Simulation summary

Within PBEsol, the (11$\bar{2}$0) facet of YScCS in P6$_{3}$mc, #186 (3.5-Å-thick slab) is found to have an ionization energy of 3.6 eV.
Si substituting for As (next to 6 Rh and 3 Sc) in ScRhAs in P31m (1 in 9) was studied in PBEsol, where its ΔE$_{sub}$ equals -0.8 eV.
Pd substituting for Pt (next to 12 Pt) in Pt7Cu in Fm-3m (1 in 28) was studied in r2SCAN+rVV10, where its ΔE$_{sub}$ equals 0.0 eV.
The (111) facet of Ni$_{6}$Zn$_{2}$N in Fm$\bar{3}$m, #225 (12.5-Å-thick slab) was studied in HSE06, where its vacuum work function equals 5.2 eV.
Hg substituting for Al (2-fold site) in FeAl5 in I4/mcm (1 in 40) was studied in LDA, where its DOS within ~0.4 eV of E$_{F}$ equals 0.598 states/eV per atom.
ScInAl4N6 in Cm was studied in PBEsol, where its cell volume per atom equals 12 Å^3/atom.
Within vdW-DF-C09, ordered YAs$_{0.25}$P$_{0.5}$Sb$_{0.25}$ in Cmmm, #65 is found to have a computed electronic band gap of 0.0 eV.
The (001) surface of Ti3Zn2N in P4132 (5.1 Å film) was studied in HISS (remark: doubtful: it includes the strain energy of another functional's geometry), where its surface formation energy equals 2.3 J/m^2.
The point defect H$_{i}^{0}$ in Zr$_{6}$AuBi$_{2}$ in P31m, #157 (27-site supercell) was studied in r²SCAN, where its DOS within ~0.4 eV of E$_{F}$ equals 0.620 states/eV per atom.
monoclinic Cu2GeS3 in Cc was studied in PET-OMAD-S (machine-learned potential), where its formation energy per atom equals -0.4 eV/atom. Measurements on Cu2GeS3 (Cc) find a formation enthalpy of -213.7 kJ/mol, or -0.3691 eV/atom (298 K, EMF).
Within LDA, SrPb2Se3 in Immm is found to have a computed electronic band gap of 1.2 eV.
LiCoPO4 in C2/c was studied in r2SCAN+rVV10, where its largest single-site spin moment (m$_{max}$) equals 2.650 μB. Experimentally, LiCoPO4 (olivine, Pnma) has an ordered moment of 3.35 μB (for Co).
Within r²SCAN, the (100) facet of CsAuS in Cmcm, #63 (10.4-Å-thick slab) is found to have an ionization energy of 4.0 eV.
Within LDA (VWN), In$_{6}$N$_{2}$P$_{3}$As in P3m1, #156 is found to have a computed highest occupied to lowest unoccupied eigenvalue gap of 0.000 eV.
The (11$\bar{2}$0) facet of NaHS in R3m, #160 (15.5-Å-thick slab) was studied in r²SCAN, where its electron affinity χ equals 1.8 eV.
Within HSE06, the (11-20) surface of Ba2Ag2AsSb in P-6m2 (4.7 Å film) is found to have a computed electronic band gap of 1.4 eV.
Within r²SCAN, a neutral S vacancy (next to 1 Cr, 1 Mg and 2 Mn) in Mg2CrMn3S8 in R-3m (28-atom cell, from the pure elements) (remark: doubtful: it includes the strain energy of another functional's geometry) is found to have a defect formation enthalpy ΔH$_{f}$ of 2.0 eV.
Within HSE06, a (10$\bar{1}$0) slab of Mg$_{3}$Y$_{3}$Pd$_{2}$Au (~13 Å thick, indexed on the ordered crystal's axes) is found to have a computed electronic band gap of 0.0 eV.
Ti$_{2}$Au$_{3}$ in I4/mmm, #139 was studied in N12, where its total magnetic moment per atom equals 0.0 μB/atom.
Within GFN1-xTB (tight binding), Pt$_{16}$BiSb in C2/m, #12 is found to have a cell volume per atom of 17 Å^3/atom.
Within HSE06, Bi substituting for Ti in Ti3InN in R-3m (1 in 21) (remark: doubtful: it includes the strain energy of another functional's geometry) is found to have a ΔE$_{sub}$ of 3.8 eV.
The point defect H$_{i}^{0}$ in double perovskite La$_{2}$CoPtO$_{6}$ (40-site supercell) was studied in PBEsol, where its cell spin magnetic moment equals 11 μB and its largest single-site spin moment (m$_{max}$) equals 2.237 μB.
IrPdCuGa in F$\bar{4}$3m, #216 was studied in LDA, where its DOS within ~0.4 eV of E$_{F}$ equals 0.429 states/eV per atom.
Within HSE06, a neutral Mg-on-Rh antisite in Mg2RhIn3 in Pmma (24-atom cell) is found to have a DOS within ~0.4 eV of E$_{F}$ of 0.248 states/eV per atom.